Calculated properties

CoYC in P4_2/mmc, No. 131
functional: r2SCAN
density ρ: 5.79 g/cm³
decomposition energy (negative if stable): -43 meV/atom
cohesive energy per atom: 5.86 eV per atom
density of states at the Fermi level: 0.24 per eV per atom

RhTe2 (rhodium ditelluride) in Pnma, No. 62
functional: r2SCAN
magnetization M: 0.00 Bohr magnetons per atom

Bi4Sr8OF2 in I4/mmm, No. 139
functional: r2SCAN+rVV10
density ρ: 5.95 g/cm³
decomposition energy (negative if stable): 18 meV/atom
cohesive energy per atom: 4.06 eV per atom

NiTiB2O6 in R-3, No. 148, (01-12) surface plane
functional: r2SCAN+U
γ_surf: 0.89 J/m²

(BF3)(SOClF)(CF4)2 in P1, (001) surface
functional: r2SCAN+D4
γ_surf: 0.08 J/m²

HfLu4Ba4O12 in P-3, No. 147, temperature: 300
functional: HSE06
lattice thermal conductivity along the most conductive direction at 300 K from the Boltzmann transport equation with HSE06: 3.75 W m⁻¹ K⁻¹
isotopically pure mean κL at 300 K (HSE06, BTE): 3.66 W m⁻¹ K⁻¹
τ_4ph⁻¹/τ_tot⁻¹ for heat-carrying phonons at T = 300 K (HSE06, Boltzmann equation): 7.2 %
Λ at κ_cum/κL = 0.5 (HSE06 phonon BTE, 300 K): 65.8 nm
aa component of the lattice thermal conductivity tensor at 300 K (phonon Boltzmann equation, DFT-HSE06): 3.75 W m⁻¹ K⁻¹
lattice thermal conductivity κb at 300 K from HSE06 BTE calculations: 3.75 W m⁻¹ K⁻¹

In3AuPt2Zr3Li2 in I-4m2, No. 119
functional: HSEsol
volume per atom: 18.1 Å3/atom

CoReSm in Cmcm, No. 63
functional: r2SCAN
remark: 4f moments left out; the magnetic order is undecided
magnetization M: 0.27 Bohr magnetons per atom

Po5Te4I in R-3m, No. 166
functional: r2SCAN+rVV10
magnetization M: 0.00 Bohr magnetons per atom

CuCs2SbSe4 in Fddd, No. 70
functional: r2SCAN
heat of formation: -0.73 eV per atom

LiVCl6 in R-3, (10-11) surface
functional: r2SCAN+rVV10
remark: may be polar
γ_surf: 0.29 J/m²

rhombohedral LAO in R-3c, No. 167, temperature: 300
functional: r2SCAN
κL along the highest-κ direction at 300 K (r2SCAN, BTE): 10.97 W m⁻¹ K⁻¹
isotopically pure average lattice thermal conductivity at 300 K (r2SCAN, BTE): 9.83 W m⁻¹ K⁻¹
relative weight of four-phonon processes in the scattering of heat-conducting phonons at 300 K (r2SCAN Boltzmann transport): 10.1 %
cutoff MFP giving half of the total lattice thermal conductivity at 300 K by the BTE with the r2SCAN meta-GGA: 4.1 nm
aa component of the lattice thermal conductivity tensor at 300 K (BTE with r2SCAN force constants): 9.24 W m⁻¹ K⁻¹
b-axis lattice thermal conductivity at 300 K from the Boltzmann transport equation with r2SCAN: 9.24 W m⁻¹ K⁻¹
experiment: thermal conductivity 9 W/(m K) (295 K)

Ag3PSe4 in Pmn21, temperature: 600, bands: hse06, doping: 21
functional: Boltzmann transport with scattering in proportion to the density of states (r2SCAN's bands fitted to HSE06's, with spin-orbit coupling)
S (p-type, 10²¹ cm⁻³, 600 K, 1/τ ∝ DOS): 75 μV/K

Sc2SiBSe in R3m, No. 160, (01-15) surface plane
functional: PBEsol
γ_surf: 1.04 J/m²

ordered LiW2O4I1.5Br3.5 in P-1, No. 2, (100) surface plane
functional: r2SCAN+rVV10
E_vac − E_VBM: 6.24 eV

Ti2GaLiO6 in R3, No. 146
functional: r2SCAN
magnetization M: 0.00 Bohr magnetons per atom